Calculated properties

According to PBE+U, EuHg₂P₄ (Fddd, no. 70) has a unit-cell edge length a of 6.454 Å, a unit cell dimension b of 9.233 Å and a lattice parameter c of 22.28 Å.

At the GGA-PBEsol level, Hf₃GeO₈ (Pmm2, no. 25) (at 6 GPa) shows a unit-cell edge length a of 3.462 Å, a unit cell dimension b of 6.961 Å, a lattice parameter c of 5.167 Å, a calculated density of 9.816 g/cm3, a mean nearest-neighbour distance of 1.944 Å and a distance from germanium to the closest atom in its first coordination shell of 1.833 Å.

At the r²SCAN level, cubic Laves phase HfV₂ shows a unit-cell edge length a of 7.291 Å, a calculated density of 9.611 g/cm3 and a mean nearest-neighbour distance of 2.726 Å. Experiment gives it a = 7.398 Å (diffraction) and a density of 9.3 g/cm³ (Laves C15).

At the PBE+D3(BJ) level, MoReS₂Se₂ (Cm, no. 8) (-0.8% uniaxial strain along [010]) shows a unit-cell edge length a of 25.52 Å, a unit cell dimension b of 3.146 Å, a lattice parameter c of 5.551 Å, a calculated density of 7.684 g/cm3, a mean nearest-neighbour distance of 2.425 Å and a distance from molybdenum to the closest atom in its first coordination shell of 2.391 Å.

At the rVV10 level, InGa₃Te₄ (P3m1, no. 156) (-0.75% uniaxial strain along [1-100]) shows a unit-cell edge length a of 4.217 Å, a lattice parameter c of 16.94 Å, a calculated density of 5.287 g/cm3, a mean nearest-neighbour distance of 2.669 Å, a distance from indium to the closest atom in its first coordination shell of 2.658 Å and a largest In–ligand distance in the first coordination shell of 2.862 Å.

According to r²SCAN, TaMoN (P4/nmm, no. 129) (-0.75% biaxial strain in the (110) plane) has a unit-cell edge length a of 3.075 Å, a lattice parameter c of 7.777 Å, a calculated density of 13.14 g/cm3, a mean nearest-neighbour distance of 2.183 Å, a distance from tantalum to the closest atom in its first coordination shell of 2.188 Å and a largest Ta–ligand distance in the first coordination shell of 2.252 Å. In experiments on unstrained TaMoN (P4/nmm), a = 3.081, c = 7.8 Å (diffraction).

According to PBE+D3(BJ), ScNbAs₂Cl₂ (P6̄m2, no. 187) has a unit-cell edge length a of 3.142 Å, a lattice parameter c of 13.94 Å, a calculated density of 4.995 g/cm3 and a mean nearest-neighbour distance of 2.663 Å.

According to GGA-PBEsol, Mn₃CuO₄ (R3̄m, no. 166) has a unit-cell edge length a of 3.058 Å, a lattice parameter c of 29.59 Å, a calculated density of 6.075 g/cm3 and a mean nearest-neighbour distance of 2.114 Å.

According to GGA-PBEsol, B2 NiAl (-0.8% biaxial strain in the (111) plane) has a unit-cell edge length a of 2.852 Å, a calculated density of 6.135 g/cm3, a mean nearest-neighbour distance of 2.463 Å, a distance from aluminum to the closest atom in its first coordination shell of 2.463 Å, a largest Al–ligand distance in the first coordination shell of 2.490 Å and a strain along the (111) plane normal of 0.439 %. Experimentally, unstrained NiAl (B2 (CsCl type), Pm-3m) has a = 2.887 Å (stoichiometric). Experimentally, unstrained NiAl (Pm-3m) has a density of 5.86 g/cm³.

At the r²SCAN level, Ge₂Sb₂S₅ (Cm, no. 8) (-1% biaxial strain in the (001) plane) shows a unit-cell edge length a of 12.16 Å, a unit cell dimension b of 5.422 Å, a lattice parameter c of 8.574 Å, a calculated density of 4.290 g/cm3, a mean nearest-neighbour distance of 2.490 Å and a distance from sulfur to the closest atom in its first coordination shell of 2.392 Å.

According to GGA-PBE, PdNi₆AgIn₄ (Pmm2, no. 25) (+1.5% biaxial strain in the (001) plane) has a unit-cell edge length a of 4.499 Å, a unit cell dimension b of 5.263 Å, a lattice parameter c of 8.755 Å, a calculated density of 8.217 g/cm3, a mean nearest-neighbour distance of 2.571 Å and a distance from indium to the closest atom in its first coordination shell of 2.571 Å.

According to r²SCAN, WSiGe (P3₂12, no. 153) (+1.5% uniaxial strain along [0001]) has a unit-cell edge length a of 4.668 Å, a lattice parameter c of 6.800 Å, a calculated density of 11.04 g/cm3, a mean nearest-neighbour distance of 2.632 Å, a distance from tungsten to the closest atom in its first coordination shell of 2.634 Å and a largest W–ligand distance in the first coordination shell of 2.731 Å.

At the rVV10 level, Sn4C9Si3 (P3m1) (at 4 GPa) shows a unit-cell edge length a of 2.961 Å, a lattice parameter c of 26.80 Å, a calculated density of 5.444 g/cm3, a mean nearest-neighbour distance of 1.870 Å, a distance from carbon to the closest atom in its first coordination shell of 1.542 Å and a largest C–ligand distance in the first coordination shell of 2.206 Å.

According to GGA-PBEsol, FeGe2 (Fmmm) (+1% biaxial strain in the (001) plane) has a unit-cell edge length a of 4.860 Å, a unit cell dimension b of 8.315 Å, a lattice parameter c of 8.330 Å, a calculated density of 7.938 g/cm3, a mean nearest-neighbour distance of 2.498 Å and a distance from germanium to the closest atom in its first coordination shell of 2.531 Å. As measured, unstrained FeGe2 (tetragonal, I4/mcm) has a density of 7.7 g/cm³.

At the GGA-PBEsol level, CdZnTe2 (P3m1) (-1.5% biaxial strain in the (0001) plane) shows a unit-cell edge length a of 4.344 Å, a lattice parameter c of 7.375 Å, a calculated density of 5.966 g/cm3, a mean nearest-neighbour distance of 2.660 Å, a distance from tellurium to the closest atom in its first coordination shell of 2.622 Å and a largest Te–ligand distance in the first coordination shell of 2.781 Å.

According to GGA-PBEsol, GaSbP6 (R3m) (+2% biaxial strain in the (0001) plane) has a unit-cell edge length a of 7.413 Å, a lattice parameter c of 9.599 Å, a calculated density of 4.115 g/cm3, a mean nearest-neighbour distance of 2.336 Å, a distance from antimony to the closest atom in its first coordination shell of 2.630 Å and a largest Sb–ligand distance in the first coordination shell of 2.796 Å.